formula & space group & case & measured & theory & result \\
\hline
Sr$_2$HgGe(110) surface & Fm$\bar{3}$m & 10.9 Å thin film & - & HSEsol+SOC & theoretical smallest direct gap 0.436 eV \\
sodium carbodiimide(010) surface & C2/m & 14.8 Å thin film & - & HISS & theoretical smallest direct gap 4.493 eV \\
LaTaN$_2$O & Pbcm & - & LaTaN2O (alloy, Imma): band gap 2.0 eV (optical measurement) & vdW-DF & theoretical smallest direct gap 1.557 eV \\
Ga5P3As2 & Cm & (010) surface, 7.8 Å film & GaP0.6As0.4 (alloy, F-43m): smallest direct gap 2.16 eV (polycrystal, 1e+17 carriers per cm³, 300 K, electroreflectance) & HSE06 hybrid DFT & theoretical smallest direct gap 2.098 eV \\
Ag2TeI4 & I4/m & (100) surface, 12.0 Å film & - & HSE06 hybrid DFT & theoretical smallest direct gap 1.887 eV \\
monoclinic aluminum orthoniobate(110) surface & - & 10.7 Å thin film & - & r2SCAN meta-GGA & theoretical smallest direct gap 3.891 eV \\
PtGaS(100) surface & P2$_1$ & 11.0 Å thin film & - & r2SCAN+SOC & theoretical smallest direct gap 0.456 eV \\
germanium(II) selenide & R$\bar{3}$m & isolated sheet, 3-layer stack & GeSe (Pnma): smallest direct gap 1.52 eV (nanostructure, 4 layers, diffuse reflectance) & HSE06 hybrid DFT & theoretical smallest direct gap 1.120 eV; directionally averaged hole effective mass (harmonic mean) 0.276 mₑ \\
Mg$_3$SSe$_2$(010) surface & Cc & 18.6 Å thin film & - & N12-SX & theoretical smallest direct gap 4.087 eV \\
GaAl$_2$As$_3$(100) surface & Pmn2$_1$ & 12.1 Å thin film & - & mTASK & theoretical smallest direct gap 2.234 eV \\
Cs$_2$GeCl$_4$Br$_2$(100) surface & I4/mmm & 11.1 Å thin film & - & AM05 & theoretical smallest direct gap 1.532 eV \\
HgZn$_4$S$_3$Se$_2$(100) surface & Imm2 & 7.9 Å thin film & - & HSE06 hybrid DFT & theoretical smallest direct gap 2.473 eV \\
GaAlSSe$_2$(010) surface & Cc & 5.7 Å thin film & - & HSE06 hybrid DFT & theoretical smallest direct gap 2.682 eV \\
In$_4$GaAsSb$_4$(100) surface & Imm2 & 9.0 Å thin film & - & HSE06 hybrid DFT & theoretical smallest direct gap 1.096 eV \\
Sc2S3 & P-3m1 & sheet, 2 layers & bulk Sc2S3 (Fddd): band gap 2.8 eV & rev-vdW-DF2 & theoretical smallest direct gap 2.221 eV \\
Ga$_2$AlP$_2$Sb(010) surface & Cm & 8.0 Å thin film & - & TASK & theoretical smallest direct gap 1.856 eV \\